formula, space group, theory, remark, enthalpy of formation [eV atom⁻¹], expt.
Ti4Bi2Sb5As, No. 38, r2SCAN meta-GGA, -, -0.4, -
CuInSSe, I212121, r2SCAN meta-GGA, -, -0.6, -
Pb2Sn2S3Se, R-3m, rev-vdW-DF2, doubtful: it includes the strain energy of another functional's geometry, -0.6, -
KGeAs, P63mc, DFT (PBEsol), -, -0.3, -
Be3Zn2S5, No. 160, r2SCAN+rVV10, -, -1.1, -
In5P3As2, No. 119, PET-OMAD-S (machine-learned potential), -, -0.2, -
Al5P4Sb, No. 82, PET-MAD-S 1.6 (machine-learned potential), -, -0.6, -
VRh, No. 63, r2SCAN+SOC, -, -0.4, -
HgP2, No. 194, DFT-LDA, doubtful: it relaxed to a cell whose proportions differ from the given one's by over 8%, 0.0, -
CuAlSe2, No. 84, DFT (PBEsol), -, -0.5, -
RbCs2NbO4, I-42m, r2SCAN meta-GGA, -, -2.3, -
LiRhSe2, No. 166, MS0, -, -0.8, -
SnZnO2, I41/amd, DFT (PBEsol), -, -1.0, -
NbTi5C3N3, No. 99, r2SCAN meta-GGA, -, -1.4, -
La2Rh4ZnGe3, No. 115, r2SCAN meta-GGA, -, -0.9, -
ScAgCuSi, No. 216, HSE06 hybrid DFT, -, -0.2, -
HfCuSn, P4/nmm, SevenNet-l3i5 (machine-learned potential), doubtful: it relaxed to a cell whose proportions differ from the given one's by over 8%, -0.2, -
MgSn2, No. 189, OFR2, doubtful: it includes the strain energy of another functional's geometry, 0.0, -
Y2SnSe, R-3m, DFT-LDA, -, -1.4, -
HfZrVN3, P3m1, SCAN, not the ground state; doubtful: it includes the strain energy of another functional's geometry, -1.7, -
NaLiZrF6, No. 149, vdW-DF3-opt2, -, -3.5, -
beta-NaS, -, HSE06 hybrid DFT, -, -0.9, "formation enthalpy -398 kJ/mol for Na2S2 (powder, 298.15 K, experimental value quoted from the National Bureau of Standards tables)"
Sc4InAl, No. 187, LAK, -, -0.4, -
LuHfZr2, No. 65, optB86b-vdW, -, 0.1, -